First-principles data

TASK gives K2TaNbO6 (space group Cm) (remark: doubtful) an orientationally averaged effective hole mass (harmonic average) of 1.688 m0.
HSE06 hybrid DFT predicts that HgMg₄SeTe₄ (space group Cm) (at 4.5 GPa) has a calculated band gap Eg of 2.4 eV.
HSE06 hybrid DFT predicts that Ba₂Li₂HfS₅ (space group C2/m) has a formation energy of -1.9 eV/atom.
r2SCAN meta-GGA gives HfZrS₃ (space group C2/m) (+2.4% uniaxial strain along [100]) a cell parameter a of 6.408 Å, a lattice parameter b of 10.76 Å, a lattice constant c of 6.270 Å, a ρ of 5.973 g/cm3, a mean distance to the closest neighbouring atom of 2.529 Å and a minimum first-shell distance around Zr of 2.564 Å.
B3LYP gives Mg₆Si₂NF (space group Fm3̄m) (-0.8% biaxial strain in the (111) plane) a strain energy Es of 1.036 meV per atom and a mean in-plane stress σ∥ (positive = tensile) of -1.234 GPa.
GLLB-SC gives ScGaN₂ (space group P3m1) a CBM effective mass of 0.24 m0.
HSE06 hybrid DFT predicts that La₂SnO₂ (space group I4/mmm) has a bulk modulus K of 58 GPa.
PBEsol+D3(BJ) gives LaCl₃ (space group P6₃/mmc) an average volume per atom of 23 Å³ per atom.
DFT-LDA predicts that As2S2Se (space group R-3m) has an orientationally averaged effective hole mass (harmonic average) of 0.545 m0.
rev-vdW-DF2 gives Pt₂NbGe₂ (space group I4/mmm) a density of states N(E) averaged over approximately EF ± 0.2 eV of 0.971 states/eV per atom.
Experiment gives CH2N4 (P1) a formation enthalpy of 237.1 kJ/mol (quoted from the NIST WebBook). RPA@r2SCAN gives CH₂N₄ (space group P1) (remark: doubtful: it includes the strain energy of another functional's geometry) a formation energy of 0.3 eV/atom.
PET-MAD-S 1.6 (machine-learned potential) predicts that Zn₂HgSe₂Te (space group Cm) has a formation energy of -0.6 eV/atom.
r2SCAN meta-GGA predicts that VZnHgGa (space group I4/mmm) has a ρ of 10.23 g/cm3, a mean distance to the closest neighbouring atom of 2.719 Å, a cell parameter a of 7.795 Å and a lattice constant c of 8.263 Å.
DFT (PBEsol) gives MgCu2ZnO4 (space group Pmm2) (Pmm2 order with 67% unlike pairs) a calculated band gap Eg of 0.0 eV.
r2SCAN meta-GGA gives WMo2 (space group P-1) (at 5 GPa) a cell parameter a of 2.723 Å, a lattice parameter b of 5.216 Å, a lattice constant c of 6.846 Å, a ρ of 13.39 g/cm3, a mean distance to the closest neighbouring atom of 2.720 Å and a minimum first-shell distance around Mo of 2.719 Å.
r2SCAN meta-GGA predicts that FeGaI6 (space group Cm) (at 2 GPa) has a magnetic moment per atom of 0.6 μ_B/atom.
HSE06 hybrid DFT predicts that BaCa₂Ag₃O₆ (space group C2/m) (on the lattice of BaSr2Ag3O6) has a density of states N(E) averaged over approximately EF ± 0.4 eV of 0.130 states/eV per atom.
DFT (PBEsol) gives Ru5Pt2Ni (space group R-3m) a magnetic moment per atom of 0.1 μ_B/atom.
DFT (PBEsol) predicts that Pt₈Ni (space group I4/mmm) has a C13 of 240.1 GPa, a C33 of 359.5 GPa, a C44 of 102.4 GPa, a maximum atom-resolved spin moment of 0.811 Bohr magnetons, a Hill-averaged Poisson ratio of 0.365 and a longitudinal sound speed in the polycrystalline material of 4.368 km s⁻¹.
r2SCAN meta-GGA predicts that Pb3STeSe (space group C2/m) (+1.2% biaxial strain in the (100) plane) has a calculated Eg (direct) of 0.770 eV.
r2SCAN meta-GGA predicts that BaPb₂Te₃ (space group P3̄m1) has a calculated band gap Eg of 1.5 eV.
PET-MAD-S 1.6+D3(BJ) (machine-learned potential) gives WMoAs₂Br₂ (space group P3m1) a wavenumber of the lowest-lying optical phonon at the Brillouin zone centre (negative if imaginary) of 18.13 cm⁻¹.
vdW-DF-C09 predicts that Mg4Sc5Ni (space group P4/mmm) (+1% uniaxial strain along [001]) has an average volume per atom of 21 Å³ per atom.
DD-r2SCANH predicts that C₆H₄BBrO₂ (space group C2/c) (-0.75% biaxial strain in the (001) plane) has a calculated Eg (direct) of 6.507 eV.